| compound | space group | system | method | result | expt. |
|---|---|---|---|---|---|
| CsCl-type GaNi | - | - | DFT (PBEsol) | lattice constant a 2.873 Å; density 8.993 g/cm³; mean distance to the nearest neighbour 2.488 Å | a = 2.892 Å (diffraction) |
| rutile GeO2 | No. 136 | external pressure of 8 GPa | PBE+D3(BJ) | lattice constant a 4.389 Å; lattice constant c 2.884 Å; density 6.253 g/cm³; mean distance to the nearest neighbour 1.882 Å; mean distance from the Ge site to its 6 nearest neighbours 1.886 Å | GeO2 (tetragonal, P42/mnm) at ambient pressure: a = 4.404, c = 2.858 Å; GeO2 (α, tetragonal, P42/mnm) at ambient pressure: density = 6.239 g/cm³ (293 K) |
| CdMg2SSe2 | No. 36 | - | r2SCAN meta-GGA | lattice constant a 12.54 Å; lattice constant b 7.262 Å; lattice constant c 6.805 Å; density 3.761 g/cm³; mean distance to the nearest neighbour 2.504 Å | - |
| TiMoP | Pmn21 | +1.2% biaxial strain in the (001) plane | DFT (PBEsol) | lattice constant a 3.340 Å; lattice constant b 6.585 Å; lattice constant c 7.751 Å; density 6.811 g/cm³; mean distance to the nearest neighbour 2.445 Å; shortest distance from Ti to its first shell of neighbours 2.405 Å | - |
| AlLu2O6Sc | No. 87 | external pressure of 4 GPa | r2SCAN meta-GGA | lattice constant a 5.325 Å; lattice constant c 7.578 Å; density 8.004 g/cm³; mean distance to the nearest neighbour 1.956 Å; shortest distance from O to its first shell of neighbours 1.808 Å; longest distance from O to its first shell of neighbours 2.300 Å | - |
| Co8GeSi3 | No. 6 | - | DFT (PBEsol) | lattice constant a 4.845 Å; lattice constant b 3.692 Å; lattice constant c 7.017 Å; density 8.314 g/cm³; mean distance to the nearest neighbour 2.294 Å; β of the conventional cell 90.13 ° | - |
| Cr3NaO8Y | No. 156 | - | PBE+U | lattice constant a 5.844 Å; lattice constant c 5.269 Å | - |
| Mg6SeTe5 | Cmmm | - | r2SCAN meta-GGA | lattice constant a 5.872 Å; lattice constant b 17.65 Å; lattice constant c 5.873 Å; density 4.709 g/cm³; mean distance to the nearest neighbour 2.869 Å; shortest distance from Te to its first shell of neighbours 2.906 Å | - |